When MnSr2Ge2OS6 (P-421m, #113) is calculated with r²SCAN, the heat of formation is -1.47 eV/atom.
We ran r²SCAN on BeGeN2 (Pna21, #33) and found that its heat of formation is -0.76 eV/atom.
When Ta2CSe2 (P-3m1, #164) is calculated with r²SCAN+rVV10, the heat of formation is -0.92 eV/atom.
When a random solid solution of RuAl1−xGax (x = 0.767) (Pm-3m, #221) is calculated with r²SCAN, the heat of formation is -0.42 eV/atom.
When a random alloy of Cd0.375Zn0.625GeP2 (I-42d) is calculated with r²SCAN, the heat of formation is -0.23 eV/atom.
We ran r²SCAN+rVV10 on AlPdSr2 (R3m, #160) and found that its heat of formation is -0.47 eV/atom.
When a random alloy of Fe0.75Al0.25BO3 (R-3c) is calculated with r²SCAN+U, the heat of formation is -2.40 eV/atom.
When a random alloy of Pb0.943Cd0.057Te (Fm-3m) is calculated with r²SCAN+rVV10, the heat of formation is -0.48 eV/atom.
We ran r²SCAN on Ag3In(PO4)2 (C2/m) and found that its heat of formation is -1.67 eV/atom.
When rhombohedral BaTiO3 (R3m) is calculated with r²SCAN, the heat of formation is -3.41 eV/atom. Experimentally, BaTiO3 (P4mm) has a formation enthalpy of -1659.8 kJ/mol (298 K).
When HgPb2O2I2 (C2/m, #12) is calculated with r²SCAN+rVV10, the heat of formation is -0.91 eV/atom.
We ran r²SCAN on wurtzite gallium mononitride (P63mc, #186) and found that its heat of formation is -0.65 eV/atom. Experiment gives it a formation enthalpy of -160 kJ/mol (298 K, thermochemical tables).
When a random solid solution of CuAlxSc1−xO2 (x = 0.9) (P63/mmc, #194) is calculated with r²SCAN, the heat of formation is -2.30 eV/atom.
We ran r²SCAN on a random solid solution of MnxFe1−xCoP (x = 0.5) (Pnma, #62) and found that its heat of formation is -0.54 eV/atom.
We ran r²SCAN+rVV10 on BaCaNi (C2/m) and found that its heat of formation is 0.00 eV/atom.
We ran r²SCAN+rVV10 on PtSe2F (P-1) and found that its heat of formation is -0.76 eV/atom.
When RhFe2Se4 (C2/m, #12) is calculated with r²SCAN+rVV10, the heat of formation is -0.34 eV/atom.
When Mn4CoO8 (C2/m, #12) is calculated with r²SCAN, the heat of formation is -1.86 eV/atom.
We ran r²SCAN+U on a random alloy of Sr0.167Ba1.833Ti6O13 (C2/m) and found that its heat of formation is -3.34 eV/atom.
We ran r²SCAN on a random solid solution of BexZn1−xSiN2 (x = 0.5) (Pna21, #33) and found that its heat of formation is -1.15 eV/atom.
We ran r²SCAN+rVV10 on Er6CoTe2 (Amm2) and found that its heat of formation is -0.75 eV/atom.
We ran r²SCAN on In2Ti2N (R-3m, #166) and found that its heat of formation is -0.93 eV/atom.
When a random solid solution of GdTixSc1−xO3 (x = 0.875) (Pnma, #62) is calculated with r²SCAN+U, the heat of formation is -3.59 eV/atom.
We ran r²SCAN+rVV10 on LaI2F (P63/mmc, #194) and found that its heat of formation is -2.73 eV/atom.